First-principles data

At the PET-OMAD-S+D3(BJ) (machine-learned potential) level, GeF$_{4}$ in C2/c (+3% (010) biaxial strain) shows a volume of 15.6 Å³/atom. Experiment gives unstrained GeF4 (I-43m) a volume of 16.50 Å³/atom (diffraction). According to PET-MAD-S 1.6 (machine-learned potential), Fr$_{2}$TeCl$_{6}$ in Fm$\bar{3}$m (+1.6% (110) biaxial strain) has a volume of 32.2 Å³/atom. According to HSE06, SiC$_{2}$N$_{4}$ in Pn$\bar{3}$m has a volume of 20.9 Å³/atom. According to PET-OMAD-S (machine-learned potential), Co$_{3}$NiIn$_{12}$ in Amm2 (external pressure of 3 GPa) has a volume of 19.5 Å³/atom. According to rev-vdW-DF2, Ti$_{2}$AsPSe$_{8}$ in C2/m (-2.4% (001) biaxial strain) has a volume of 21.4 Å³/atom. At the r²SCAN+rVV10+SOC level, ScCu3P2 in P-3m1 shows a volume of 13.7 Å³/atom. According to MACE-MPA-0 (machine-learned potential), Ta$_{4}$Ir$_{3}$ in P6/mmm has a volume of 16.7 Å³/atom. According to PET-MAD-S 1.6 (machine-learned potential), Cu$_{4}$PbGeS$_{4}$Se$_{2}$ in Cm has a volume of 20.7 Å³/atom. According to r²SCAN+D3(BJ), W3Se3S2Te in Cm has a volume of 20.5 Å³/atom. According to r²SCAN, CaCoNi2Ga4 in R-3m (-0.75% biaxial strain in the (10-10) plane) has a volume of 15.5 Å³/atom. According to rVV10, C$_{11}$H$_{7}$AuIN in P$\bar{1}$ (external pressure of 8 GPa) has a volume of 9.8 Å³/atom. As measured, C11H7AuIN (P-1) at ambient pressure has a volume of 13.35 Å³/atom (296 K, diffraction). At the HSE06 level, SrCoAl2 in Cmcm shows a volume of 20.6 Å³/atom. At the r²SCAN+rVV10 level, Ca$_{4}$Ni$_{4}$Al in C2/m shows a volume of 20.1 Å³/atom. According to PBEsol, Nb$_{3}$TiSi$_{2}$Sn$_{2}$ in P$\bar{3}$m1 (P$\bar{3}$m1 atomic arrangement with 20% mixed pairs) has a volume of 18.6 Å³/atom. At the HSE06 level, CrPd5Cu2 in I4/mmm (remark: not the ground state; doubtful: the cell isn't fully relaxed) shows a volume of 14.3 Å³/atom. According to r²SCAN, AgIn in R-3m has a volume of 20.8 Å³/atom. According to BEEF-vdW, RuCo$_{3}$Ag in R3m has a volume of 13.2 Å³/atom. According to PBEsol, LaCuPb in P6$_{3}$mc (+1.5% (10$\bar{1}$0) biaxial strain) has a volume of 24.9 Å³/atom. According to MACE-MPA-0 (machine-learned potential), BaSiP$_{2}$O$_{8}$ in C2/m has a volume of 13.0 Å³/atom. According to PBEsol, Pt$_{2}$Ge in P6$_{3}$/mmc has a volume of 15.3 Å³/atom. According to optPBE-vdW, LaCO in C2/m has a volume of 17.5 Å³/atom. At the PBEsol level, Cu$_{2}$HgHfS$_{3}$Se in Cm shows a volume of 21.3 Å³/atom. According to PET-OMAD-S (machine-learned potential), antifluorite Mg$_{2}$C has a volume of 13.3 Å³/atom. At the r²SCAN level, V$_{6}$TeSe in P3 (external pressure of 6 GPa) shows a volume of 13.4 Å³/atom.